According to GFN1-xTB (tight binding), Mo₂SSe₃ in P3m1 ((0001) in-plane biaxial strain of -0.75%) (remark: doubtful: it relaxed to a cell whose proportions differ from the given one's by over 8%) has a calculated smallest direct gap of 0.996 eV.
According to DFT-PBE, Ti₂NiAl₃ in P6₃/mmc has an atomic volume of 15 A^3/atom.
At the DFT-r2SCAN level, GeSc2SeTe3 in Imm2 (+0.8% uniaxial strain along [010]) shows an atomic volume of 28 A^3/atom.
According to MACE-MPA-0 (machine-learned potential), TaNbAl₆ in Cmmm has an atomic volume of 15 A^3/atom.
According to DFT-PBEsol, TiVO₄ in Pnc2 ((100) in-plane biaxial strain of -2.4%) has a cell parameter a of 4.959 Å, a unit-cell edge length b of 4.370 Å, a c-axis length of 5.308 Å, a mass per unit volume of 4.700 g/cc, a ⟨dNN⟩ of 1.853 Å and a minimum first-shell coordination distance d_min of V of 1.848 Å.
At the DFT-PBE level, Nb₆PtPd in P4/mmm ((110) in-plane biaxial strain of +0.5%) shows a strain along the (110) plane normal of -0.518 %.
According to DFT-PBEsol, CaGe₂ in P6/mmm has a N(E) within ~0.2 eV of EF of 0.387 states/eV per atom, a ⟨vF⟩ of 8.028 10⁵ m/s and a relative energy vs. the P63mc polymorph of 97.19 meV atom⁻¹.
According to rev-vdW-DF2, WMoS₃Se in R3m ((0001) in-plane biaxial strain of +1.5%) has a reciprocal of the direction-averaged inverse hole effective mass of 0.711 m_e, a strain energy of 6.415 meV atom⁻¹ and a mean biaxial stress (tension positive) of 3.755 GPa.
According to DFT-PBEsol, Pd₄GeSi in P6̄ ((0001) in-plane biaxial strain of -0.5%) has a N(E) within ~0.4 eV of EF of 0.212 states/eV per atom, a strain energy of 0.339 meV atom⁻¹ and a mean biaxial stress (tension positive) of -0.685 GPa.
According to PBE+D3(BJ), Zr₂Sn₂SSe₇ in Cm (remark: doubtful) has a N(E) within ~0.4 eV of EF of 0.241 states/eV per atom.
At the PBE+D3(BJ) level, HfMoS₃Te in P3m1 shows a mass per unit volume of 6.780 g/cc, a ⟨dNN⟩ of 2.532 Å, a cell parameter a of 3.322 Å, a c-axis length of 12.77 Å and an average nearest-neighbor distance at the 3-coordinate Hf site of 2.467 Å.
Measurements on TiO2 (P42/mnm) find a band gap of 3.0 eV (rutile, bulk). According to HSE03, rutile TiO₂ in P4₂/mnm has a calculated bandgap energy of 3.1 eV.
In experiments on InN (F-43m), the highest zone-centre phonon is 457 cm⁻¹ (film, Raman scattering). At the DFT-PBEsol level, InN (remark: without LO-TO splitting) shows a highest optical phonon frequency at Γ of 560 1/cm.
As measured, unstrained MgO (Fm-3m) has a band gap of 7.77 eV (reflectance). At the DFT-PBE level, MgO ((111) plane strained biaxially by +2.4%, remaining dimensions unchanged) shows a calculated smallest direct gap of 3.938 eV.
At the PBE0 level, rhodochrosite (MnCO₃) (remark: not the ground state) shows a net magnetization of 1.0 μ_B/atom.
At the PBE+U level, Na₂CoV₂O₇ in P4̄2₁m shows a net magnetization of 0.2 μ_B/atom.
At the SevenNet-l3i5 (machine-learned potential) level, Cs₆S₂ICl in P6̄m2 (remark: without LO-TO splitting) shows a highest optical phonon frequency at Γ of 223 1/cm.
At the HSE06@PBE level, SnGeSi2O8 in C2 shows a calculated smallest direct gap of 5.343 eV.
According to PET-OMat-S (machine-learned potential), Sc₂Ga₃BN₆ in Cm has an enthalpy of formation of -0.8 eV/atom.
According to DFT-PBE, BaZrIn6 in P4/mmm has a N(E) within ~0.2 eV of EF of 0.537 states/eV per atom.
At the TPSS level, Sn₃Ge₆Si in R3m ((0001) plane strained biaxially by +1%, remaining dimensions unchanged) shows a N(E) within ~0.2 eV of EF of 0.044 states/eV per atom.
At the r2SCAN+D4 level, AgMg₂GaSe₄ in Pmn2₁ ((010) in-plane biaxial strain of +1.2%) shows an atomic volume of 26 A^3/atom.
According to DFT-PBE, CaPbS₂ in P4/mmm has a min. optical phonon freq. at Γ (imag. as negative) of 69.16 1/cm.
At the DFT (LDA) level, a two-dimensional (2D) nanosheet of SnS₂ shows an electron affinity (EA) of 5.8 eV.
According to DFT-r2SCAN, TiMn₃O₆ in R3 has a maximum site-projected spin moment of 4.287 Bohr magnetons.
According to DFT-PBE, WHfC₂ in P6̄m2 has a mass per unit volume of 12.02 g/cc, a ⟨dNN⟩ of 2.155 Å, a cell parameter a of 3.732 Å, a c-axis length of 4.423 Å and an average nearest-neighbor distance at the 4-coordinate Hf site of 2.169 Å.
According to SevenNet-0 (machine-learned potential), TiYAl₂O₆ in P3̄m1 has a K0 of 179 GPa.
According to GW (G0W0 from PBE), Al₄Se₃S in P3m1 has a calculated bandgap energy of 2.1 eV.
At the GFN1-xTB (tight binding) level, WMoSSe3 in P3m1 (-1.5% biaxial strain in the (0001) plane) shows a reciprocal of the direction-averaged inverse hole effective mass of 0.889 m_e, a strain energy of 5.000 meV atom⁻¹ and a mean biaxial stress (tension positive) of -2.914 GPa.
According to DFT-PBE, Bi₃Ge in Cm (remark: doubtful) has a ⟨vF⟩ of 8.756 10⁵ m/s.
At the PET-OMat-S (machine-learned potential) level, TaNbVSi₆ in P2 shows a K0 of 176 GPa.
According to MACE-MPA-0 (machine-learned potential), Hf₄O₇Te in Pmm2 has an atomic volume of 15 A^3/atom.